Formula, Symmetry, Functional, Volume [Å³/atom], experiment
monoclinic Ni-Pt-Pd-Al compound Ni3PtPd3Al, C2/c, r2SCAN meta-GGA, 13.2, -
orthorhombic GaTaO4 (gallium orthotantalate), Pnc2, r2SCAN meta-GGA, 10.6, -
HfAl2Ga, F222, DFT (PBEsol), 16.7, -
monoclinic AuCuAlInTe4, C2, r2SCAN meta-GGA, 30.2, -
A15 Mo3Si, Pm-3n, DFT (PBEsol), 14.4, volume = 14.61 Å³/atom (diffraction)
CuBi, Pmma, rVV10, 22.8, -
CaAsP2, P-1, DFT (PBEsol), 20.8, -
monoclinic palladium zinc silicide Pd2ZnSi2, C2/m, HSE12, 15.9, -
orthorhombic Co-Ni-Al compound Co4NiAl3, Cmmm, SevenNet-0 (machine-learned potential), 11.5, -
tetragonal In6TeSe2S12, I4/m, DFT (PBEsol), 24.2, -
monoclinic zirconium nickel silicide Zr2NiSi2, C2/m, DFT (PBEsol), 15.7, -
orthorhombic Dy-Ni-In compound DyNiIn2, Cmcm, DFT (PBEsol), 20.3, -